Simulation summary

formula & symmetry & system & method & remark & calculated band gap [eV] & measured \\
\hline
As3 Ga4 Sb1 & P6₃mc & constrained to the Ga₄SbP₃ lattice & DFT-HSE06 & - & 1.22 & GaAs0.75Sb0.25 (alloy, F-43m): band gap 1.08 eV (film, 300 K, photoemission) \\
C₄H₈N₂S₂ & C2/c & - & evGW0@PBEsol & - & 6.06 & - \\
Se4 Te2 V1 W2 & P3m1 & - & DFT-HSE06 & doubtful & 0.38 & - \\
C1 Hf3 N3 Nb1 & Amm2 & ε_biax = -0.5% in the (001) plane & DFT-HSE06 & - & 0.00 & - \\
Al4 C4 Li1 Na3 & P6̄m2 & - & DFT-HSE06 & - & 0.31 & - \\
Li2PbGeS3Se & Cm & Cm order with 50% unlike pairs & N12-SX & - & 2.89 & - \\
Bi1 Li1 O6 Sc2 & R3 & ε_biax = -2.25% in the (0001) plane & optB88-vdW & - & 2.57 & - \\
BaSiN2 & I-42d & - & DFT-HSE06 & - & 3.32 & BaSiN2 (Cmce): optical gap 4.1 eV (roughly, at an unstated temperature) \\
Co1 Ir2 Nb1 & Amm2 & - & DFT (LDA) & - & 0.00 & - \\
chalcopyrite LiInTe₂ & - & - & optB86b-vdW & - & 1.42 & band gap 1.46 eV (chalcopyrite) \\
C1 Fe2 La1 Zn2 & P4/mmm & - & HSE12 & - & 0.00 & - \\
Cr4 Mo1 W1 & Pmma & - & TM & - & 0.00 & - \\
Ge2 Mn2 Tm1 & I4/mmm & - & rMS-RPBEl & - & 0.00 & - \\
alpha-tetrathiafulvalene (C₆H₄S₄) & P2₁/c & external pressure of 2 GPa & rVV10 & - & 1.03 & - \\
H6 Mg1 Sr2 & P3̄m1 & +2% [112̄0] uniaxial strain, lateral dimensions fixed & TASK & - & 4.48 & - \\
Ba1 Ge2 Ru2 & Fddd & ε_biax = +3% in the (010) plane & PBEsol+DMFT & - & 0.00 & - \\
Ca3 Cu1 N2 O1 & P4/mmm & uniaxial strain ε = +1% along [001] & r²SCAN+D3(BJ) & - & 0.00 & - \\
Hg1 Li2 S1 Se3 Si1 & P1 & P1-type order, 67% pairs of dissimilar atoms & PBE0 & - & 3.70 & - \\
Ge2 Ni1 Si2 Zr3 & Pmm2 & external pressure of 15 GPa & DFT-r2SCAN & - & 0.00 & - \\
HfTiZr4Si4 & P4/m & -1% biaxial strain in the (001) plane & MGGAC & - & 0.00 & - \\
MAX-phase Ta₂GaC & - & external pressure of 16 GPa & DFT-PBEsol & - & 0.00 & - \\
SrMgSn2Se4 & Cmmm & +3% biaxial strain in the (100) plane, other dimensions held & DFT (LDA) & - & 0.00 & - \\
Hf1 Pt1 Se2 Te2 & P3m1 & constrained to the TiPtSe₂Te₂ lattice & TM & - & 0.00 & - \\
H4SnNCl3 & R3 & - & TPSSh & - & 3.30 & - \\
Hg1 S3 Se2 Zn4 & Imm2 & +2.4% biaxial strain parallel to (100), zero out-of-plane strain & DFT-HSE06 & - & 1.78 & - \\
Ni4 Ta1 V3 & Pmm2 & - & MS0 & - & 0.00 & - \\
Ru & - & ε_biax = -1.6% in the (0001) plane & DFT-HSE06 & - & 0.00 & unstrained Ru (P63/mmc): band gap 0 eV (a metal, no gap) \\
S1 Se1 Si1 & Pbcm & Pbcm-type order, 33% pairs of dissimilar atoms & DSH & - & 4.36 & - \\
Ge3 Y1 & Cmcm & external pressure of 2 GPa & optB88-vdW & - & 0.00 & - \\
Au2 In2 Sn3 & I4/mmm & - & revTPSS & - & 0.00 & - \\
Pd2 W3 & I4/mmm & constrained to the Nb₃Pd₂ lattice & HSE03 & - & 0.00 & - \\
Se4 Te2 V3 & P6̄m2 & - & r²SCAN+D3(BJ) & - & 0.00 & - \\